At the PET-OMAD-S (machine-learned potential) level, 3C-germanium carbide ([111] axis strained uniaxially by +3.6%) shows an E_strain of 18.39 meV/atom and a σ (uniaxial, tension positive) of 13.44 GPa.
At the GFN1-xTB (tight binding) level, 2H-SSeW (under +4.5% shear between [1-100] and [11-20]) shows an E_strain of 9.322 meV/atom and a τ of 3.737 GPa.
At the GFN1-xTB (tight binding) level, AlAs6Ga5 in P3m1, trigonal (-2.4% equibiaxial strain in (0001)) shows a cell volume per atom of 23 Å³/atom.
According to DFT-r2SCAN, CoLi3Ni4O8 in C2/m, monoclinic has a maximum spin magnetic moment on a single atom of 1.530 μ_B.
According to DFT-PBEsol, AlBi2O6Sc in R3, rhombohedral has a mass per unit volume of 7.947 g cm⁻³, an average nearest-neighbor distance of 2.018 Å, a lattice parameter a of 5.542 Å, a length of lattice vector c of 13.81 Å and an average nearest-neighbor distance at the 6-coordinate Sc site of 2.099 Å.
At the DFT-PBE level, fct CoPt (moments aligned ferromagnetically) shows a D(E) averaged from about 0.4 eV below to about 0.4 eV above EF of 1.143 states/eV per atom, a near-EF spin polarization of -55.10 % and a maximum spin magnetic moment on a single atom of 1.869 μ_B. When CoPt (P4/mmm) is measured, the ordered moment is 1.7 μB (for Co, on a powder).
According to MS2, Al3N4W in P-6m2, hexagonal has a D(E) averaged from about 0.2 eV below to about 0.2 eV above EF of 0.160 states/eV per atom.
According to DFT-r2SCAN, ordered Cs0.2K0.8 in C2/m, monoclinic has a formation energy per atom of 0.0 eV atom⁻¹.
According to DFT-HSE06, half-Heusler BiNiSc has a theoretical direct band gap of 1.311 eV.
At the DFT-PBEsol level, IrMoO9W in P4mm, tetragonal (under 3 GPa) shows a relative volume variation of -1.268 %.
At the DFT-PBE level, GaAlB2N4 in Pm (remark: without LO-TO splitting) shows a highest-frequency Γ mode without LO–TO splitting of 1023 1/cm.
At the WC level, ordered Sc0.5Al0.5N in P3m1, trigonal (uniaxial strain ∥ [11-20]: +3.6%, transverse dimensions constant) shows a theoretical direct band gap of 3.034 eV.